Formula & Space group & System & Theory & Remark & Computed band gap [eV] & expt. \\
\hline
α-cristobalite GeO2 & P41212 & - & GW (G0W0@r2SCAN) & - & 6.7 & GeO2 (rutile, P42/mnm): band gap = 4.68 eV \\
Sn$_3$Se$_4$Te$_2$ & P3m1, #156 & 3 GPa & LDA & - & 0.0 & - \\
anosovite-type tritantalum pentanitride & - & +1.5% axial strain in the [001] direction & HSE12s & - & 2.2 & - \\
ZrTi3O8 & Cm & - & PBEsol & - & 2.9 & - \\
Hg$_4$CdSe$_3$STe & C222$_1$, #20 & (010) plane strained biaxially by -1% & HSEsol & - & 0.0 & - \\
SnCa$_2$Sr$_4$GeTe$_8$ & C2/m, #12 & - & HSE06 & - & 2.2 & - \\
C$_3$I$_3$N$_3$ & R$\bar{3}$c, #167 & - & HSE06+D3 & - & 3.9 & - \\
Au & Fm-3m & +0.75% biaxial strain in the (111) plane & rSCAN & - & 0.0 & unstrained Au (Fm-3m): band gap = 0 eV (a metal, no gap) \\
In$_3$B$_5$P$_6$As$_2$ & R3m, #160 & - & PBEsol & - & 0.0 & - \\
Co$_2$Pu & Fd$\bar{3}$m, #227 & - & r2SCAN & doubtful: the cell isn't fully relaxed & 0.0 & - \\
ordered HgSe$_{0.125}$Te$_{0.875}$ & Pmm2, #25 & (001) plane strained biaxially by +1.2% & PBEsol & - & 0.0 & - \\
ZrHfPb$_2$O$_6$ & Fm$\bar{3}$m, #225 & at the lattice parameters of Pb$_2$HfTiO$_6$ & HSE06 & - & 3.5 & - \\
Fe3Pd5 & Cmmm & spins ferromagnetic & PBEsol & - & 0.0 & - \\
antiperovskite InLa$_3$N & - & (001) plane strained biaxially by +4.5% & PBEsol & - & 0.0 & - \\
Rh3ReAs4 & Pm & +1% biaxial strain in the (001) plane & r2SCAN & - & 0.0 & - \\
CuAlF4 & P-43m & at 4 GPa & r2SCAN & - & 0.9 & - \\